Simulation summary

Within LDA, ZnPt₂Fe (P4/mmm) (remark: doubtful: it includes the strain energy of another functional's geometry) is found to have a formation energy from the elements of -0.3 eV/atom.
Within AM05, La2SbSe (Fd-3m) (remark: doubtful: it includes the strain energy of another functional's geometry) is found to have a formation energy from the elements of -1.6 eV/atom.
InKCs₂H₄ (Cm) was studied in HSE06, where its formation energy from the elements equals -0.2 eV/atom.
Within r2SCAN+rVV10, PtTi₄S₁₀ (C2/m) is found to have a formation energy from the elements of -1.3 eV/atom.
Within r2SCAN+D3(BJ), CoMnO₄ (P2₁) (remark: doubtful) is found to have a formation energy from the elements of -1.5 eV/atom.
Li₂GeBr₄ (I4/mmm) was studied in LDA (remark: doubtful: it includes the strain energy of another functional's geometry), where its formation energy from the elements equals -1.2 eV/atom.
Within r2SCAN-L, U₃Si (I4/mmm) is found to have a formation energy from the elements of -0.2 eV/atom. Experiment gives U3Si (I4/mcm) a formation enthalpy of -22 kcal/mol, or -0.239 eV/atom (298 K).
Within r²SCAN, ZnAuAgSiS₄ (I4̄) is found to have a formation energy from the elements of -0.5 eV/atom.
Within PBEsol, ordered Hf₀.₅Zr₀.₅CoNiZn (P4̄m2) is found to have a formation energy from the elements of -0.3 eV/atom.
Within MACE-MPA-0 (machine-learned potential), Zn₂Ag₉ (C2/m) is found to have a formation energy from the elements of 0.0 eV/atom.
Within PBEsol, ZnCoSr₂O₂Se₂ (P3m1) is found to have a formation energy from the elements of -1.6 eV/atom.
Within r²SCAN, AuRuF₆ (R3̄m) is found to have a formation energy from the elements of -1.6 eV/atom.
B₅P₂AsSb₂ (P1) (P1 order with 44% unlike pairs) was studied in LDA (remark: doubtful: it includes the strain energy of another functional's geometry), where its formation energy from the elements equals 0.0 eV/atom.
Within SOGGA11, Co2NiIr2Al5 (P1) (P1 order) (remark: doubtful: it includes the strain energy of another functional's geometry) is found to have a formation energy from the elements of -0.7 eV/atom.
BiSn₂SbSe₅ (Cmc2₁) was studied in PET-OMAD-S (machine-learned potential), where its formation energy from the elements equals -0.3 eV/atom.
Within rev-vdW-DF2, Mo2VS4Se2 (P3m1) is found to have a formation energy from the elements of -0.9 eV/atom.
BiPbSbB₂O₇ (R3) was studied in SCAN (remark: doubtful: it includes the strain energy of another functional's geometry), where its formation energy from the elements equals -1.8 eV/atom.
Within r²SCAN, MgSb₂O₆ (P4̄2₁m) is found to have a formation energy from the elements of -1.9 eV/atom. In experiments on MgSb2O6 (P42/mnm), the formation enthalpy is -1733 kJ/mol (at 298 K, from the Gibbs energy and entropy).
Within RPA@r2SCAN, MoN (Pnma) is found to have a formation energy from the elements of -0.4 eV/atom. In experiments on MoN (phase not stated), the formation enthalpy is -70 kJ/mol.
Sn₂CdPbS₄ (I4/mmm) was studied in r²SCAN, where its formation energy from the elements equals -0.5 eV/atom.
Within LDA, Pb₂RbF₅ (I4/mmm) (remark: doubtful: it includes the strain energy of another functional's geometry) is found to have a formation energy from the elements of -2.6 eV/atom.
Cr₂Mo₃C₂N₃ (I4mm) was studied in PET-OMat-S (machine-learned potential), where its formation energy from the elements equals -0.1 eV/atom.
Within PBEsol, Th3P4-type La₃Te₄ is found to have a formation energy from the elements of -1.6 eV/atom.
AuCaGe₂ (Cmcm) was studied in PET-MAD-S 1.6 (machine-learned potential), where its formation energy from the elements equals -0.5 eV/atom.
SnMgF₆ (R3̄) was studied in RPA@r2SCAN, where its formation energy from the elements equals -3.1 eV/atom.
W₃TaSSe₇ (P3m1) was studied in rev-vdW-DF2, where its formation energy from the elements equals -0.7 eV/atom.
Within LAK, SnAl₂Se (I4̄2d) is found to have a formation energy from the elements of -0.2 eV/atom.
Within MACE-MPA-0 (machine-learned potential), ordered Ba₀.₂₅Sr₀.₇₅PtTe (C2/m) is found to have a formation energy from the elements of -1.1 eV/atom.
Within vdW-DF-cx, BiCa₄Te₂Br (Cccm) (remark: doubtful: it includes the strain energy of another functional's geometry) is found to have a formation energy from the elements of -1.6 eV/atom.
BiCdTl₃ (P2₁/m) was studied in PBEsol, where its formation energy from the elements equals 0.0 eV/atom.
Within LDA, Sc3RhGaAl2SnGe (Ima2) (remark: doubtful: it includes the strain energy of another functional's geometry) is found to have a formation energy from the elements of -0.8 eV/atom.
Ni₂PtCo₃Fe₂ (Cmmm) was studied in MS0 (remark: doubtful: it includes the strain energy of another functional's geometry), where its formation energy from the elements equals -0.2 eV/atom.